Computed values

Compound  Symmetry  System  Theory  Remark  Result  observed
MnP-type RuP  -  -  LAK  doubtful: it includes the strain energy of another functional's geometry  formation enthalpy -0.58 eV/atom  -
Ba3 Bi1 Na3 Sb2  P-62m  sheared by +1.2% between the [11-20] and [0001] axes  DFT-HSE06  -  theoretical direct gap Eg,dir 1.256 eV; reciprocal of the direction-averaged inverse hole effective mass 0.268 mₑ; strain energy 0.382 meV/atom; shear stress τ 0.279 GPa  -
Ir1 La3 Mg3 Pd2  P-62m  -  r2SCAN+rVV10  -  formation enthalpy -0.62 eV/atom  -
RaCd2P2  P-3m1  -  DFT-PBEsol  -  reciprocal of the direction-averaged inverse hole effective mass 0.138 mₑ  -
h-ZrRuP  -  (11-20) plane strained biaxially by +1%, remaining dimensions unchanged  DFT-PBEsol  -  strain energy 4.655 meV/atom; half-trace of the in-plane stress tensor (compression negative) 4.987 GPa  -
Bi1 Cr1 O3  Pm-3m  -  PBEsol+SOC  -  maximum spin magnetic moment on a single atom 2.443 μ_B; maximum absolute site-resolved orbital moment m_orb 0.063 μ_B  Bi1 Cr1 O3 (C2/c): ordered moment 2.55 μB (for Cr, by neutron diffraction)
Ca2 N2 Ni1  I4/mmm  sheared by +3.6% between the [001] and [110] axes  PET-OMat-S (machine-learned potential)  -  strain energy 1.880 meV/atom; shear stress τ 1.048 GPa  -
In1 Pd2 Pt3  Fddd  external pressure of 10 GPa  v2-sregTM  -  theoretical electronic band gap 0.00 eV  -
La2BiTe  Cmme  -  DFT-HSE06  doubtful: it includes the strain energy of another functional's geometry  formation enthalpy -1.58 eV/atom  -
Cu2 Fe4 Ta1 Ti5  I4/mmm  -  MACE-MPA-0 (machine-learned potential)  -  formation enthalpy -0.25 eV/atom  -
Cu2 Lu2 Pb1 S6 Sr1  Amm2  uniaxial [100] strain of +1.5%  DFT-PBEsol  -  effective mass of electrons 0.62 mₑ  -
Co1 Ga1 Ru1 Ta1  F-43m  (111) plane strained biaxially by +2%, remaining dimensions unchanged  DFT (LDA)  -  magnetization M 0.21 Bohr magnetons per atom  -
calcite-type FeBO3  -  uniaxial [0001] strain of +2%  DFT-r2SCAN  -  reciprocal of the direction-averaged inverse hole effective mass 1.032 mₑ; maximum spin magnetic moment on a single atom 4.112 μ_B; strain energy 2.024 meV/atom; applied uniaxial stress (σ > 0 for tension) 3.980 GPa  unstrained FeBO3 (R-3c): ordered moment 4.7 μB (for Fe, 77 K)
Mo1 Ta1 V1  Imma  sheared by +1.2% between the [010] and [001] axes  MACE-MPA-0 (machine-learned potential)  -  strain energy 0.643 meV/atom; shear stress τ 1.082 GPa  -
Ru8 W1  I4/mmm  -  rev-vdW-DF2  doubtful: it includes the strain energy of another functional's geometry  formation enthalpy 0.09 eV/atom  -
Cr1 N6 Ta2 W3  C2/m  -  DFT (LDA)  -  density of states within about 0.4 eV of the Fermi energy 0.420 states/eV per atom  -